Task: estimate the AM05 result for AgNbO3 (space group R-3c) (remark: doubtful: it includes the strain energy of another functional's geometry).
Answer: formation enthalpy -1.86 eV atom⁻¹

Q: What does PET-MAD-S 1.6+D3(BJ) (machine-learned potential) give for MgZnTe2 (magnesium zinc telluride) (space group No. 115)?
A: The formation enthalpy is -0.80 eV atom⁻¹.

Task: estimate the MS2 result for Ta2PSbS2 (space group No. 8) (remark: doubtful: it includes the strain energy of another functional's geometry).
Answer: formation enthalpy -0.60 eV atom⁻¹

Q: What does PET-MAD-S 1.6 (machine-learned potential) give for HfTiWMoSi4 (space group No. 25) (1 + 1 superlattice)?
A: The formation enthalpy is -0.25 eV atom⁻¹.

Q: What does SCAN give for Be4CuMg (space group F-43m) (remark: doubtful: it includes the strain energy of another functional's geometry)?
A: The formation enthalpy is -0.05 eV atom⁻¹.

Task: estimate the PET-MAD-S 1.6 (machine-learned potential) result for Cu2ZnSnS4 (space group I-4).
Answer: formation enthalpy -0.60 eV atom⁻¹
In the lab, it shows a formation enthalpy of -468 kJ/mol (at 298 K, by reaction calorimetry from simple sulphides).

Q: What does PET-OMAD-S (machine-learned potential) give for Zn2Cd2S2TeSe (space group No. 42) (1 + 1 superlattice)?
A: The formation enthalpy is -0.58 eV atom⁻¹.

Q: What does LAK give for CsLuSe2 (cesium lutetium selenide) (space group No. 166)?
A: The formation enthalpy is -1.89 eV atom⁻¹.

Q: What does MACE-MPA-0 (machine-learned potential) give for a two-dimensional (2D) nanosheet of GeSb2S4 (remark: doubtful: it includes the strain energy of another functional's geometry)?
A: The formation enthalpy is -0.19 eV atom⁻¹.

Q: What does DFT-LDA give for IrNi3 intermetallic (space group No. 166) (remark: doubtful: it includes the strain energy of another functional's geometry)?
A: The formation enthalpy is 0.14 eV atom⁻¹.

Task: estimate the MACE-MPA-0 (machine-learned potential) result for Sr2ZrTiO6 (space group Pmm2).
Answer: formation enthalpy -3.31 eV atom⁻¹

Task: estimate the SevenNet-l3i5 (machine-learned potential) result for SnSiO4 (space group No. 216).
Answer: formation enthalpy -1.98 eV atom⁻¹

Q: What does DFT (r2SCAN) give for YTaGe2 (yttrium tantalum germanide) (space group No. 26)?
A: The formation enthalpy is -0.43 eV atom⁻¹.

Q: What does MACE-MPA-0+D3(BJ) (machine-learned potential) give for CsLaHf2O6 (cesium lanthanum hafnium oxide) (space group No. 38)?
A: The formation enthalpy is -3.46 eV atom⁻¹.

Task: estimate the MACE-MPA-0 (machine-learned potential) result for GdScO3 (gadolinium scandium oxide) (space group No. 164) (2 + 2 superlattice).
Answer: formation enthalpy -3.52 eV atom⁻¹

Task: estimate the DFT (PBEsol) result for Ta3Nb3As2P4 (space group No. 25) (2 + 2 superlattice) (remark: doubtful: it includes the strain energy of another functional's geometry).
Answer: formation enthalpy -0.93 eV atom⁻¹

Q: What does PET-OMat-S (machine-learned potential) give for Co3Ag intermetallic (space group No. 194)?
A: The formation enthalpy is 0.30 eV atom⁻¹.

Task: estimate the DFT (PBEsol) result for rhombohedral nickel sulphide.
Answer: formation enthalpy -0.47 eV atom⁻¹
Measurements on NiS (R3m) find a formation enthalpy of -82 kJ/mol (millerite, 298.15 K).

Q: What does PET-OMat-S (machine-learned potential) give for Zn2STe (space group P-4m2)?
A: The formation enthalpy is -0.59 eV atom⁻¹.

Task: estimate the LAK result for FeCuNi2 intermetallic (space group No. 10) (remark: doubtful: it includes the strain energy of another functional's geometry).
Answer: formation enthalpy 0.05 eV atom⁻¹

Task: estimate the PET-OMat-S (machine-learned potential) result for TiNiCo2Si2 (space group Pmc21) (1 + 1 superlattice).
Answer: formation enthalpy -0.60 eV atom⁻¹

Task: estimate the DFT-LDA result for FeCoNi2B4 (iron cobalt nickel boride) (space group No. 25) (2 + 2 superlattice).
Answer: formation enthalpy -0.42 eV atom⁻¹

Q: What does DFT-LDA give for a two-dimensional (2D) nanosheet of In2SeS (remark: doubtful: it includes the strain energy of another functional's geometry)?
A: The formation enthalpy is -0.49 eV atom⁻¹.

Q: What does PET-OMat-S+D3(BJ) (machine-learned potential) give for a two-dimensional (2D) nanosheet of WSSe?
A: The formation enthalpy is -0.64 eV atom⁻¹.

Q: What does DFT (PBE) give for Co2NiIrAl4 (space group P4/mmm) (1 + 1 superlattice) (remark: doubtful: it includes the strain energy of another functional's geometry)?
A: The formation enthalpy is -0.65 eV atom⁻¹.

Task: estimate the DFT (PBE) result for Li2SrTa2O7 (space group I4/mmm).
Answer: formation enthalpy -2.81 eV atom⁻¹

Q: What does revPBE give for Ta2Mo2CN (space group No. 10) (remark: doubtful: it includes the strain energy of another functional's geometry)?
A: The formation enthalpy is -0.42 eV atom⁻¹.

Q: What does PET-OMat-S (machine-learned potential) give for TaVNb2N4 (tantalum vanadium niobium nitride) (space group No. 25) (2 + 2 superlattice)?
A: The formation enthalpy is -1.14 eV atom⁻¹.

Task: estimate the DFT-LDA result for Ge4S2TeSe (space group No. 6) (3 + 3 superlattice) (remark: doubtful: it includes the strain energy of another functional's geometry).
Answer: formation enthalpy -0.33 eV atom⁻¹

Q: What does DFT (PBE) give for TaWMo2As2P2 (space group Pm) (1 + 1 superlattice)?
A: The formation enthalpy is -0.43 eV atom⁻¹.

Task: estimate the PBE+D3(BJ) result for a two-dimensional (2D) nanosheet of In2Te3 (indium sesquitelluride).
Answer: formation enthalpy -0.15 eV atom⁻¹

Task: estimate the PET-MAD-S 1.6 (machine-learned potential) result for HfZrCN (space group No. 156) (2 + 2 superlattice).
Answer: formation enthalpy -1.40 eV atom⁻¹